Computed values

the ordered Hf$_{0.5}$Zr$_{0.5}$Si (010) surface in Pmc2$_{1}$ (slab thickness = 10.5 Å) was studied in GGA-PBEsol, where its vacuum work function equals 3.9 eV. The (11$\bar{2}$0) facet of InAuNiSn intermetallic in P3m1 (slab thickness = 6.2 Å) was studied in GGA-PBE, where its vacuum work function equals 4.5 eV. Within DFT-LDA, a (110) film of ordered Ga$_{0.5}$Al$_{0.5}$N (parent-cubic {100} orientation, thickness of about 10 Å, with replacement of the outermost aluminum by indium) is found to have a vacuum work function of 3.6 eV. the 4H-metallic silver (0001) surface in P6$_{3}$/mmc (slab thickness = 16.9 Å) was studied in r²SCAN, where its vacuum work function equals 4.4 eV. Experimentally, Ag (Fm-3m) has a work function of 4.6 eV (approximate). Within r²SCAN, the (110) facet of AgNiCuAl intermetallic in P4mm (slab thickness = 6.2 Å) is found to have a vacuum work function of 4.6 eV. the Ta$_{2}$Nb$_{2}$CN$_{3}$ (11$\bar{2}$0) surface in P3m1 (slab thickness = 6.0 Å) was studied in GGA-PBE, where its vacuum work function equals 4.2 eV. Within DFT-LDA, the (001) surface of tetragonal WSi2 in I4/mmm (11.7 Å film) is found to have a vacuum work function of 4.6 eV. Experiment gives WSi2 (I4/mmm) a work function of 4.7 eV (300 K). The (11-20) surface of alpha-NiS in P63/mmc (3.4 Å film) was studied in r²SCAN, where its vacuum work function equals 5.1 eV. Within GGA-PBEsol, the D019 WIr$_{3}$ (0001) surface in P6$_{3}$/mmc (slab thickness = 4.4 Å) is found to have a vacuum work function of 5.3 eV. the rhombohedral elemental bismuth (11$\bar{2}$0) surface in R$\bar{3}$m (slab thickness = 13.8 Å) was studied in r²SCAN+D3(BJ)-ATM, where its vacuum work function equals 4.1 eV. Measurements on Bi (R-3m) find a work function of 4.4 eV (average over several experimental determinations). Within PBE+D3(BJ), a sheet of 1T-titanium(IV) selenide (5-layer slab) is found to have a vacuum work function of 5.3 eV. the hafnium digermanide (001) surface in Cmcm (slab thickness = 5.6 Å) was studied in GGA-PBE, where its vacuum work function equals 4.1 eV. Within DFT-LDA, a sheet of HfSTe in P3m1 (1 layer) (remark: doubtful) is found to have a vacuum work function of 5.1 eV. A (0001) film of Ni$_{2}$In$_{3}$ intermetallic (thickness of about 10 Å, with substitution of the outermost In by Ga) was studied in DFT-LDA, where its vacuum work function equals 4.9 eV. Within WC, the MoPt2-type VNi$_{2}$ (001) surface (slab thickness = 11.3 Å) is found to have a vacuum work function of 4.5 eV. Hf substituting for Sb in a sheet of BiSbSe2Te (1 in 7) was studied in DFT-LDA (remark: doubtful), where its vacuum work function equals 4.1 eV. the ordered Ga$_{0.5}$Al$_{0.5}$P$_{0.5}$Sb$_{0.5}$ (11$\bar{2}$0) surface in R3m (slab thickness = 6.2 Å) was studied in GGA-PBEsol, where its vacuum work function equals 5.0 eV. Within r²SCAN, the orthorhombic dicobalt silicide (100) surface (slab thickness = 9.6 Å) (remark: doubtful) is found to have a vacuum work function of 4.4 eV. A (11-20) film of TaN (about 10 Å thick, with Nb for the outermost Ta) was studied in GGA-PBE, where its vacuum work function equals 4.0 eV. The (100) facet of Li$_{2}$Sn$_{5}$ intermetallic in P4/mbm (slab thickness = 15.3 Å) was studied in r²SCAN, where its vacuum work function equals 3.8 eV. Within DFT-LDA, the fluorite-type cobalt disilicide (111) surface in Fm$\bar{3}$m (slab thickness = 6.1 Å) is found to have a vacuum work function of 5.3 eV. In the lab, CoSi2 (Fm-3m) shows a work function of 4.4 eV (approximate mid-value of reported values). Within GGA-PBEsol, the (11$\bar{2}$0) facet of AuCd intermetallic in R$\bar{3}$m (slab thickness = 7.5 Å) is found to have a vacuum work function of 4.5 eV. The (110) facet of CoCuAl intermetallic in I4mm (slab thickness = 8.0 Å) was studied in WC, where its vacuum work function equals 4.6 eV. The (100) surface of TaNb4Ru5 in C2/m (6.6 Å film) was studied in r²SCAN, where its vacuum work function equals 4.1 eV. Within GGA-PBE, the Ti$_{3}$CN$_{2}$ (10$\bar{1}$0) surface in P$\bar{3}$m1 (slab thickness = 5.2 Å) is found to have a vacuum work function of 3.8 eV. Within GGA-PBEsol, the dhcp aluminium (0001) surface in P6$_{3}$/mmc (slab thickness = 11.8 Å) is found to have a vacuum work function of 4.1 eV. Measurements on Al (Fm-3m) find a work function of 4.25 eV (clean surface in vacuum). Within r²SCAN, the ordered Mg$_{0.5}$Zn$_{0.5}$O (010) surface in Cmmm (slab thickness = 3.9 Å) is found to have a vacuum work function of 4.9 eV. Within DFT-LDA, the rutile chromium(IV) oxide (100) surface in P4$_{2}$/mnm (slab thickness = 4.4 Å) is found to have a vacuum work function of 6.0 eV. A sheet of 4H-niobium(IV) selenide (1 monolayer) was studied in PBE+D3(BJ), where its vacuum work function equals 5.5 eV. Measurements on NbSe2 (P63/mmc) find a work function of 5.9 eV. the copper (001) surface (slab thickness = 10.7 Å) was studied in GGA-PBEsol, where its vacuum work function equals 4.7 eV. Experimentally, it has a work function of 4.6 eV (single crystal, (001) face). Within r²SCAN, a (101) film of ruthenium nickel silicide (RuNiSi$_{4}$) (parent-cubic {111} orientation, thickness of about 13 Å, with replacement of the outermost silicon by germanium) is found to have a vacuum work function of 4.6 eV. Within GGA-PBE, the (11$\bar{2}$0) facet of hafnium tungsten nitride (HfWN$_{2}$) in P$\bar{6}$m2 (slab thickness = 5.9 Å) is found to have a vacuum work function of 4.1 eV.